Cs3TaS2Po2 (Fmm2, No. 42) by mBEEF => volume 47.4 Å³ per atom
Mg2SiO4 (P-3m1, No. 164), +3% biaxial strain parallel to (0001) by r²SCAN+D3(BJ)-ATM => volume 10.8 Å³ per atom [measured: unstrained Mg2SiO4 (Pnma): volume = 10.37 Å³/atom (298 K, diffraction)]
ZrScRu2Co4C2 (I4/mmm, No. 139) by PBEsol => volume 11.6 Å³ per atom
BaHN (I4mm, No. 107) by PBEsol => volume 16.8 Å³ per atom
HfRuSn (F-43m, No. 216) by vdW-DF3-opt1 => volume 20.7 Å³ per atom
AgAuSb (P4/nmm) by r2SCAN => volume 21.4 Å³ per atom
CsKAuAs (Ama2, No. 40) by HSE06 => volume 34.4 Å³ per atom
Cs2KRuH6 (Fm-3m, No. 225) by HSE06 => volume 17.8 Å³ per atom
Ti2Ta3 (C2/m, No. 12) by r²SCAN+SOC => volume 17.7 Å³ per atom
CaPbF6 (Fm-3m), at 2 GPa by SCAN+rVV10 => volume 19.3 Å³ per atom
zinc-blende BP (F-43m, No. 216), -3.6% biaxial strain parallel to (111) by GFN1-xTB (tight binding) => volume 11.3 Å³ per atom [measured: unstrained BP (F-43m): volume = 11.68 Å³/atom (diffraction)]
Ba4CuAu (P2/m) by PET-MAD-S 1.6 (machine-learned potential) => volume 41.0 Å³ per atom
Na2SrSnI6 (R3, No. 146) by PBEsol => volume 40.1 Å³ per atom
La2ScZn (P4mm, No. 99) by N12 => volume 27.5 Å³ per atom
GeSi7 (I-42m, No. 121) by GFN1-xTB (tight binding) => volume 22.3 Å³ per atom
Si7C (P-4m2, No. 115), -0.5% biaxial strain parallel to (001) by optB88-vdW => volume 17.9 Å³ per atom